Calculated properties

BiSc3S2Te4 (space group R3m) by TASK -> calculated band gap 1.42 eV
Bi2OS2 (space group P4/nmm) by HSE06+D3 (remark: without LO-TO splitting) -> highest zone-center phonon frequency 497 cm⁻¹
SnSi3 (space group P3m1), -2% uniaxial strain parallel to [0001] by PET-OMat-S (machine-learned potential) -> mean lattice thermal conductivity at 300 K 39.27 W/(m K), lattice thermal conductivity across the c axis at 300 K 45.58 W/(m K), lattice thermal conductivity along the c axis at 300 K 26.66 W/(m K), mean lattice thermal conductivity at 300 K with a single isotope of each element 43.35 W/(m K)
AuAgCl6 (space group R-3) by PBEsol+D3(BJ)-ATM -> volume 22.1 Å³ per atom
Hf2ZrRh (space group P4/mmm) by optB88-vdW -> density of states within about 0.2 eV of the Fermi level 0.938 states/eV per atom, mean Fermi velocity 3.528 10⁵ m/s
Al7P4As3 (space group R3m) by r2SCAN meta-GGA -> lattice constant a 3.934 Å, lattice constant c 67.45 Å, density 2.962 g/cm³, mean distance to the nearest neighbour 2.390 Å
HfZr3C2N2 (space group Pmmm) by PET-MAD-S 1.6 (machine-learned potential) -> lowest optical phonon at the zone centre (negative if imaginary) 128.7 cm⁻¹
BaB2C2 (space group I4/mcm) by DFT (PBEsol) -> volume 13.0 Å³ per atom
GaBP2 (space group P-4m2) by mBJ -> mean electron effective mass 0.29 electron masses
SiGe3O8 (space group C2/m) by r2SCANh -> calculated smallest direct gap 4.186 eV
rock-salt ZrC, under uniaxial strain of +2% in the [111] direction, other dimensions fixed by DFT (PBEsol) -> density of states within about 0.2 eV of the Fermi level 0.154 states/eV per atom, mean Fermi velocity 5.342 10⁵ m/s, energy relative to the unstrained cell 6.919 meV/atom, uniaxial stress, positive in tension 8.658 GPa
Ca3SiO (space group Imma), +1% (001) biaxial strain by SCAN0 -> calculated band gap 1.28 eV [measured: unstrained Ca3SiO (Imma): band gap = 0.87 eV (powder, diffuse reflectance)]
Cu2CdI4 (space group I-42m) by r2SCAN meta-GGA -> volume 33.3 Å³ per atom
BaAu2Sn2 (space group P21/m) by DFT-LDA (remark: doubtful: it includes the strain energy of another functional's geometry) -> formation energy -0.64 eV per atom
Ba2CuO3 (space group Immm), -1% uniaxial strain parallel to [001] by PBEsol+DMFT -> largest lasting moment of a d shell in the paramagnet 0.052 μB, largest instantaneous moment of a d shell 0.689 μB, mass enhancement of the quasiparticles 1.194
Mg5ZnS2Te4 (space group P3m1) by DFT (PBEsol) -> mean electron effective mass 0.19 electron masses
Cd4ZnS4Se (space group R3m) by Stillinger-Weber (force field) -> bulk modulus 64 GPa
TiSi2-type TiGe2 by PET-OMAD-S (machine-learned potential) -> volume 15.5 Å³ per atom [measured: volume = 15.97 Å³/atom (diffraction)]
L1₂-ordered Pd3Ag by PBEsol+DMFT -> largest lasting moment of a d shell in the paramagnet 0.091 μB, largest instantaneous moment of a d shell 0.680 μB, mass enhancement of the quasiparticles 1.194
AgCu2SbTe4 (space group I-42m), -1.5% (110) biaxial strain by HSE06 hybrid DFT -> volume 29.3 Å³ per atom
Rb2HOBr (space group P21/m), +1% uniaxial strain parallel to [001] by DSH -> calculated smallest direct gap 7.532 eV
NaCu2 (space group Fd-3m) by HSE06 hybrid DFT -> Poisson's ratio (Hill average) 0.269, longitudinal speed of sound in a polycrystal 4.268 km/s, transverse speed of sound in a polycrystal 2.398 km/s, elastic Debye temperature 314.6 K
W3Te2S4 (space group P1) by r2SCAN+rVV10 -> density 8.216 g/cm³, mean distance to the nearest neighbour 2.475 Å, lattice constant a 5.656 Å, lattice constant b 5.668 Å, lattice constant c 6.979 Å, mean distance from S to its 3 nearest neighbours 2.405 Å
beta-MoB (space group Cmcm), +3.6% biaxial strain in the (100) plane by vdW-DF3-opt2 -> calculated band gap 0.00 eV [measured: unstrained MoB (β, Cmcm): band gap = 0 eV (metallic, no gap)]
NiSi (space group Pmmn), applied [001]–[010] shear of +3.38% by PET-OMat-S (machine-learned potential) (remark: without LO-TO splitting) -> highest zone-center phonon frequency 413 cm⁻¹ [measured: NiSi (Pnma): highest zone-centre phonon = 398 cm⁻¹ (film, Raman scattering at room temperature)]
FrLaO2 (space group P63/mmc) by r2SCAN+D3(BJ)-ATM -> volume 21.7 Å³ per atom
RbSrCaO6I (space group R3), external pressure of 5 GPa by DFT (PBEsol) (remark: without LO-TO splitting) -> highest zone-center phonon frequency 733 cm⁻¹
MgCu2Ga (space group P4/mmm), applied [100]–[001] shear of +3.6% by AM05 -> lowest optical phonon at the zone centre (negative if imaginary) 87.55 cm⁻¹
LaYCN2O2 (space group P3m1) by WC -> volume 15.0 Å³ per atom
Pb4ZnS3Se2 (space group R3m) by AM05 -> volume 24.7 Å³ per atom
Ti6InGe (space group P-6m2) by DFT-LDA -> volume 16.0 Å³ per atom
1T-PtSe2 (space group P-3m1), +1% uniaxial strain along [11-20] by HSE06+D3(BJ) (remark: doubtful: it relaxed to a cell whose proportions differ from the given one's by over 8%; without LO-TO splitting) -> highest zone-center phonon frequency 240 cm⁻¹